Calculated properties

tetragonal silicon disulfide [I4̄2d], biaxially strained by +0.75% in the (001) plane by PBE+D3(BJ) -> energy relative to the unstrained cell 0.174 meV/atom, mean in-plane stress, positive in tension 0.177 GPa
VAl₃O₆ [R3], -3% equibiaxial strain in (0001), other strain components zero by DFT (PBE) -> largest spin moment on one atom 1.454 μB, mean in-plane stress, positive in tension -19.08 GPa
GdFeCoGe₂ [I4̄m2] by SevenNet-l3i5 (machine-learned potential) -> bulk modulus 121 GPa
ordered Ge₀.₂Si₀.₈C [R3m] by GFN1-xTB (tight binding) -> mean electron effective mass 0.48 electron masses
ordered Sb₂S₁.₅Te₁.₅ [C2/m], +2% equibiaxial strain in (001), other strain components zero by r2SCAN+D3(BJ) -> energy relative to the unstrained cell 4.917 meV/atom, mean in-plane stress, positive in tension 1.270 GPa
PbGe₅ [I4̄m2] by DFT (PBEsol) -> formation energy 0.14 eV per atom
P, sheet, -0.8% biaxial strain in its plane by vdW-DF-C09 -> lowest optical phonon at the zone centre (negative if imaginary) 100.9 cm⁻¹
xenotime-type scandium phosphate, biaxially strained by -1% in the (001) plane by DFT-LDA -> volume 9.9 Å³ per atom [expt.: unstrained ScPO4 (I41/amd): volume 10.43 Å³/atom (diffraction)]
MoSSe [P6₃mc] by GFN1-xTB (tight binding) (remark: doubtful: it relaxed to a cell whose proportions differ from the given one's by over 8%) -> volume 18.9 Å³ per atom
TiMoN [I-4m2], +2% uniaxial strain along [001] by DFT (PBEsol) -> volume 11.8 Å³ per atom
V3Cr2C [P4132] by DFT (PBE) -> largest spin moment on one atom 0.000 μB
W₃Nb₂ [C2/m], lattice parameters set to W₃Mo₂ values by DFT (PBE) -> density of states within about 0.2 eV of the Fermi level 0.457 states/eV per atom
BeCd3S2Se2 [P3m1], +1% biaxial strain in the (11-20) plane by DFT (PBE) -> mean electron effective mass 0.13 electron masses
ordered Mg₀.₂₅Zn₀.₇₅O [P3m1] by PET-MAD-S 1.6 (machine-learned potential) -> volume 11.8 Å³ per atom
sulvanite-type copper tantalum sulfide by DFT (PBE) -> lowest optical phonon at the zone centre (negative if imaginary) 89.34 cm⁻¹, mean electronic relative permittivity 5.962, long-wavelength refractive index (mean over directions) 2.442, birefringence (extraordinary less ordinary index) 0.000 [expt.: Cu3TaS4 (P-43m): refractive index 2.45 (film, at 477 nm, optical interference fringes)]
Sr2MnNiO6 [P4/mmm] by SevenNet-l3i5 (machine-learned potential) -> bulk modulus 116 GPa